γ-P₃N₅, -1.2% biaxial strain parallel to (001); rSCAN; volume 9.1 Å³/atom; vs experimental value: unstrained P3N5 (Imm2): volume = 9.25 Å³/atom (diffraction)
orthorhombic Al1 Ga2 Sb3 [Imm2, no. 44], P = 1.5 GPa; DFT (PBE); volume 29.2 Å³/atom